* ordered Ga1.5Al0.5NP (P3m1), +2% (11-20) biaxial strain, out-of-plane dimension fixed: DFT-PBEsol mean nearest-neighbour distance 2.069 angstrom, shortest P–neighbor distance in the first coordination shell 2.278 angstrom, maximum first-shell P–neighbour separation r_max 2.398 angstrom
* Ti3Fe6Sn2C (P-3m1): DFT-PBEsol lattice constant a 4.122 angstrom, c lattice constant 9.926 angstrom, ρ 8.279 g/cm3, mean nearest-neighbour distance 2.305 angstrom
* Ba2PbNb3O9 (P4/mmm), at 5 GPa: DFT-r2SCAN mean atomic volume 13.3 A^3/atom
* Ni2Pd7VNb2 (Pmmn): DFT-PBE maximum site-projected spin moment 0.650 Bohr magnetons
* InGaSe2, sheet, +1% biaxial strain in its plane: DFT-PBEsol ionization potential 5.79 eV
* rutile NbO2 (P42/mnm), at 9 GPa: DFT-r2SCAN DOS within ~0.2 eV of EF 0.426 states/eV per atom
* Ti2CSi (R-3m), -0.75% biaxial strain in the (10-10) plane: RPBE mean atomic volume 13.3 A^3/atom
* GeGa2Te4 (R-3m), at the lattice parameters of GeSc2Te4: r2SCAN+D3(BJ) calculated band-gap energy 0.00 eV
* Hf3ZrO8 (P-42m), +1% biaxial strain in the (001) plane: DFT-PBEsol electron effective mass m* 0.82 m0
* GaIn2P3 (P3m1): MACE-MPA-0 (machine-learned potential) elastic stiffness coefficient c44 27.70 GPa, polycrystalline Poisson's ratio ν (Hill average) 0.303, Vickers hardness (empirical model) 4.684 GPa, aggregate compressional wave velocity VP 5.014 km/s, shear sound speed (polycrystalline) 2.664 km/s, Debye temperature from elastic constants 303.8 K
* trigonal selenium, uniaxially strained by +3% along [11-20]: PBE+D3(BJ) (remark: doubtful) total (electronic + ionic) dielectric constant 23.5; vs observed: unstrained Se (hexagonal (grey, metallic), P3121): static permittivity = 8.5 (at 3.3 cm wavelength)
* NiRb2Te2 (Immm), uniaxially strained by -2% along [010]: DFT-PBE lowest zone-center optical phonon frequency (negative if imaginary) 43.13 cm^-1
* β-silicon nitride (P6_3/m): DFT (LDA) hole effective mass (harmonic mean over directions) 0.976 m0
* GaPO4 (Pmc21): DFT-PBE ρ 4.703 g/cm3, mean nearest-neighbour distance 1.759 angstrom, lattice constant a 2.758 angstrom, lattice constant b 4.586 angstrom, c lattice constant 9.196 angstrom, mean distance between the phosphorus site and the 6 closest atoms 1.759 angstrom; vs observed: GaPO4 (trigonal, P3121): density = 3.567 g/cm³
* AuBr (P42/ncm), -1.5% uniaxial strain along [100]: PBE+D3(BJ) mean atomic volume 27.1 A^3/atom; vs observed: unstrained AuBr (P42/ncm): volume = 28.02 Å³/atom (diffraction)
* HfGeO4 (I41/a): DFT-PBEsol ρ 8.550 g/cm3, mean nearest-neighbour distance 1.836 angstrom, lattice constant a 4.843 angstrom, c lattice constant 10.44 angstrom, mean distance between the germanium site and the 4 closest atoms 1.780 angstrom; vs observed: a = 4.862 Å (scheelite, X-ray diffraction)
* YInScN3 (C2/m): LAK (remark: doubtful: it includes the strain energy of another functional's geometry) heat of formation -1.23 eV per atom
* TiVCSn (P3m1), on the lattice of GaVCSn: DFT-PBEsol DOS within ~0.2 eV of EF 0.913 states/eV per atom, mean Fermi speed 1.880 10⁵ m/s
* Ga6Te3SeS2, 2D sheet: DFT-PBEsol calculated lowest direct band-gap energy E_dir 1.468 eV
* ε-lutetium(III) sulfide: DFT-r2SCAN hole effective mass (harmonic mean over directions) 0.553 m0
* SnGe7 (Cm), at 0.5 GPa: DFT-PBE DOS within ~0.2 eV of EF 0.039 states/eV per atom
* m-hafnium dioxide: DFT-PBE calculated lowest direct band-gap energy E_dir 4.102 eV; vs observed: smallest direct gap = 5.61 eV (monoclinic, powder, 300 K, diffuse reflectance)
* TiLi2TeO6 (Pmm2): DFT-PBE ρ 4.004 g/cm3, mean nearest-neighbour distance 1.877 angstrom, lattice constant a 3.855 angstrom, lattice constant b 7.754 angstrom, c lattice constant 3.958 angstrom, mean distance between the tellurium site and the 5 closest atoms 1.917 angstrom
* NbMoCo6 (P-6m2), at 2.5 GPa: DFT-PBEsol mean atomic volume 11.2 A^3/atom